At the r2SCAN+rVV10 level, As₄TeY₅ (space group C2/m, no. 12) shows an orbital-resolved DOS at EF for Y 4d (eV⁻¹ per Y atom) of 0.32, an orbital-resolved DOS at EF for As 4s (eV⁻¹ per As atom) of 0.001, an orbital-resolved DOS at EF for As 4p (eV⁻¹ per As atom) of 0.058, an orbital-resolved DOS at EF for Te 5s (eV⁻¹ per Te atom) of 0.002 and an orbital-resolved DOS at EF for Te 5p (eV⁻¹ per Te atom) of 0.049.
According to DFT-r2SCAN, Ce6Mg23As (space group Fm-3m) has a Ce local moment of 1.07 μB and an As local moment of -0.04 μB.
In the lab, CrN (Pnma) shows a bulk modulus of 243 GPa (zero-pressure modulus from compression). According to DFT-r2SCAN, CrN (space group Pmmn, no. 59) has a slope of ln(magnetic moment) vs. ln(volume) of 1.41 and an inverse volume compressibility of 139 GPa.
According to r2SCAN+SOC, NaMnVCl6 (space group P-31c) has a vanadium orbital moment m_orb for S ∥ c of -0.020 μB and a m_orb(V) for M ∥ [1 −1 0] of -0.037 μB.
According to r2SCAN+rVV10, Y8Pt3PTe4 (space group R-3m) has a reflectance at 450 nm of 37 %, a reflectance at 550 nm of 27 %, a reflectance at 633 nm of 20 % and a reflectance at 650 nm of 19 %.
At the DFT-r2SCAN level, ScAg2Sb (space group P4/mmm) shows a bare Drude plasma energy of 3.95 eV, a lowest principal unscreened plasma frequency of 2.65 eV, a position of the lowest plasmon resonance of 12.91 eV, an absorptance averaged over the solar spectrum in the opaque limit of 45 %, a visible light transmittance of a 10 nm film of 24 % and a width of the hyperbolic region of 0.00 eV.
At the r2SCAN+U level, Ca2TiTaO6 (space group P21/m) shows an electron effective mass of 0.91 m0.
According to r2SCAN+rVV10, IrSF (space group P3m1) has a linear pressure coefficient of Eg of -73.7 meV/GPa, a computed volume deformation potential of the band gap aV of 3.22 eV, a computed hydrostatic deformation potential of the lowest direct gap (dE/d ln V) of 0.57 eV and an inverse volume compressibility of 43.8 GPa.